Calculated properties

Q: What does MACE-MPA-0 (machine-learned potential) give for a Nᵢ⁰ center in BaAg₃Sb₂ (space group P1̄) (24-site supercell, all Δμ = 0 relative to the elemental phases)?
A: The formation energy is 0.95 eV.

Task: estimate the PBEsol result for Mn2AlSi (space group I4/mmm).
Answer: net magnetic moment 0.98 μB/atom

Q: What does PBEsol give for a Co_Pt center in MgTiIrPt (space group I4̄m2) (1 out of 8)?
A: The substitution energy is 1.35 eV.

Task: estimate the r2SCAN+SOC result for a Sn_Mg center (12-fold site) in anticotunnite magnesium silicide (1 out of 16) (remark: doubtful: it includes the strain energy of another functional's geometry).
Answer: substitution energy 1.00 eV

Task: estimate the HISS result for the (0 0 1) facet of triclinic iridium ditelluride (film thickness 8.5 Å).
Answer: calculated band gap 0.00 eV
As measured, bulk IrTe2 (C2/m) has a band gap of 0 eV (a metal, no gap).

Q: What does r2SCAN give for the (0 0 1) facet of CuPtSb (space group Cmce) (film thickness 6.4 Å)?
A: The density of states within about 0.2 eV of the Fermi level is 0.450 states/eV per atom.

Task: estimate the r2SCAN result for a neutral Sc vacancy (site 2 of 2) in Sc3In3Ga2N8 (space group P2/m) (32-atom cell) (remark: doubtful: the moment doesn't fit the electron count, so bands are partly filled on this k-mesh).
Answer: calculated widest gap near the Fermi level 1.357 eV and calculated gap between filled and empty levels 0.000 eV

Q: What does r2SCAN+rVV10 give for P substituting for S in 2H-TaS2 (space group P63/mmc) (1 in 16) (remark: doubtful: the cells may differ in a second way, such as a distortion that only some of them made, so their differences needn't come from the stated change)?
A: The substitution energy is 2.10 eV.

Q: What does r2SCAN give for Y2Hf3Zn2 (space group R3m)?
A: The lattice constant a is 4.958 Å and the lattice constant c is 22.07 Å.

Task: estimate the MS1 result for CuAgPbTe₃ (space group P1).
Answer: calculated band gap 0.00 eV

Task: estimate the PBEsol result for the (112̄0) facet of Co₂Pt₂Ni₃ (space group R3m) (film thickness 5.2 Å) (remark: doubtful: the cell isn't fully relaxed).
Answer: work function 4.84 eV

Q: What does HSE12s give for the (1 1 0) facet of ScAuAg (space group P4/mmm) (film thickness 5.0 Å)?
A: The density of states within about 0.2 eV of the Fermi level is 0.662 states/eV per atom.

Q: What does HSE06 give for a Nb_V center in NaCaVO₄ (space group Cmcm) (1 out of 4)?
A: The calculated widest gap near the Fermi level is 5.502 eV and the calculated gap between filled and empty levels is 5.502 eV.

Task: estimate the r2SCAN result for a film with its surfaces parallel to the (100) planes of SrZn₂Al₂ (thickness ≈ 8 Å, indices referred to the ordered cell, In substituted for the outermost Al) (remark: doubtful).
Answer: density of states within about 0.2 eV of the Fermi level 0.526 states/eV per atom

Q: What does optB86b-vdW give for Pb₃SSeTe (space group C2/m) (remark: doubtful: it includes the strain energy of another functional's geometry)?
A: The formation energy is -0.54 eV/atom.

Q: What does HSE06 give for a Zn_Al center in ordered Sc₀.₅Ga₀.₂₅Al₀.₂₅N (space group P2/m) (1 out of 4)?
A: The calculated widest gap near the Fermi level is 2.412 eV and the calculated gap between filled and empty levels is 0.000 eV.

Task: estimate the PET-OMAD-S (machine-learned potential) result for an In_Y center (next to 2 B and 4 Se) in Y₅BSe₄ (space group I4/m) (1 out of 15).
Answer: substitution energy 3.60 eV

Q: What does PBEsol give for NbCuAl (space group I4mm)?
A: The formation energy is -0.23 eV/atom.

Q: What does HSE06 give for a V_Ta⁰ center in Ti₆TaSiC₄ (space group P6̄m2) (48-site supercell, all Δμ = 0 relative to the elemental phases) (remark: doubtful: it includes the strain energy of another functional's geometry)?
A: The formation energy is 2.56 eV.

Task: estimate the PBEsol result for ordered VW₀.₅Mo₀.₅S₄ (space group P6̄m2).
Answer: density of states within about 0.4 eV of the Fermi level 0.279 states/eV per atom, spin polarisation near the Fermi level -21.11 % and largest spin moment on one atom 0.889 μB

Q: What does TM give for the (101̄0) facet of Sr₂Ni₃ (space group P3̄m1) (film thickness 7.0 Å)?
A: The density of states within about 0.2 eV of the Fermi level is 1.029 states/eV per atom, the spin polarisation near the Fermi level is -43.90 % and the largest spin moment on one atom is 0.528 μB.

Q: What does SG4 give for a V_Ag⁰ center (10-fold site) in Ag₅Ge₂O₆ (space group P3̄1m) (calculated in a cell of 39 atoms)?
A: The density of states within about 0.4 eV of the Fermi level is 0.126 states/eV per atom.

Task: estimate the HSEsol result for the (0 0 1) facet of TiPt₂Zn₂ (space group C2/m) (film thickness 13.3 Å) (remark: doubtful: it includes the strain energy of another functional's geometry).
Answer: surface energy 1.51 J/m2

Q: What does LDA give for an atomically thin sheet of ordered GaSe₀.₅S₀.₅ (space group P2/m) (number of layers: 2)?
A: The hole mass (harmonic mean over directions) is 2.724 m_e.